Computed values

| Formula | Symmetry | System | Method | Remark | Magnetic moment [μ_B/atom] | experimental value |
|---|---|---|---|---|---|---|
| Mn2SiGe | P21 | - | PBEsol | - | 0.49 | MnSi0.5Ge0.5 (alloy, B20 cubic chiral, P213): saturation moment per atom 0.5 μB (high-field magnetization) |
| Pd3Ni2Co | R32, No. 155 | - | r2SCAN | - | 0.76 | - |
| GaCoFeRu | P4_2/mmc, No. 131 | - | r2SCAN | - | 1.18 | - |
| CrGa2S4 | P-3m1 | - | LDA | - | 0.48 | - |
| Ba3Cr2O8 (barium chromate(V)) | R-3m, No. 166 | +0.75% biaxial strain in the (10-10) plane | MS-PBEl | - | 0.15 | - |
| Ca2CeAgS4 | P2/m | - | PBEsol | - | 0.12 | - |
| NiCd5O6 | P31m, No. 157 | - | r2SCAN | - | 0.19 | - |
| NiPt | Pmmn, No. 59 | +2% uniaxial strain along [001] | optPBE-vdW | - | 0.54 | unstrained Ni0.5Pt0.5 (alloy, Fm-3m): saturation moment per atom 0.22 μB (average moment per atom) |
| CrTi2Zr2N5 | Cm, No. 8 | spins up-up-down | PBEsol | - | 0.07 | - |
| AlMo2Mn | F-43m | - | r2SCAN | not the ground state | 0.87 | - |
| NiPdF6 | R-3, No. 148 | spins up-down-up-down | r2SCAN | - | 0.00 | NiPdF6 (LiSbF6 type, R-3): saturation moment per atom 0.177 μB (4.2 K, magnetization vs 1/H) |
| NiUP2 | P4/nmm, No. 129 | +1% biaxial strain in the (001) plane | PBEsol+SOC | - | 0.20 | - |
| Ir2CoGe4 | C2/m, No. 12 | - | PBEsol | - | 0.06 | - |
| Co8Fe | I4/mmm, No. 139 | -1% uniaxial strain along [110] | r2SCAN | - | 1.91 | - |
| Au4Ag3InCo2 | Amm2, No. 38 | - | PBEsol | not the ground state | 0.35 | - |
| Cu2USi2 | P4/nmm, No. 129 | +3% biaxial strain in the (100) plane | optB88-vdW | - | 0.45 | unstrained Cu2USi2 (I4/mmm): saturation moment per atom 0.35 μB (single crystal, 2 K, magnetisation) |
| rock-salt plutonium monoarsenide | - | - | LDA (VWN) | - | 2.49 | saturation moment per atom 0.175 μB |
| AlAuNi2 | F-43m, No. 216 | on the lattice of Ni2AuSn | MS2 | - | 0.16 | - |
| magnetite (triiron tetraoxide) | Fd-3m, No. 227 | +2% uniaxial strain along [110] | PBEsol | - | 0.57 | unstrained Fe3O4 (spinel, Fd-3m): saturation moment per atom 0.6 μB |
| RuCrP | Pnma, No. 62 | - | HLE16 | - | 0.00 | - |
| NiVLa2O6 | R-3, No. 148 | +0.5% biaxial strain in the (0001) plane | HSE06 | not the ground state | 0.30 | - |
| Nb2TiVO8 | Cmmm | - | r2SCAN | - | 0.24 | - |
| ZnGdAsO | P4/nmm, No. 129 | - | r2SCAN | - | 1.75 | - |
| GdLi3Sb2 | P-3m1, No. 164 | - | HSE06 | - | 1.17 | - |